Cu / r²SCAN / volume: 11 Å³ per atom [experimental value: volume = 11.83 Å³/atom (diffraction)]
MgSiF6 (Fm-3m) / r²SCAN / volume: 12 Å³ per atom